Calculated properties

r2SCAN meta-GGA gives La₂VTcO₆ (space group P2₁/c) a magnetic moment of 0.0 Bohr magnetons per atom.

r2SCAN+rVV10 predicts that Nb₅Se₄ (space group I4/m) has a theoretical bandgap energy of 0.0 eV. Measurements on it find a band gap of 0 eV (a metal, no gap).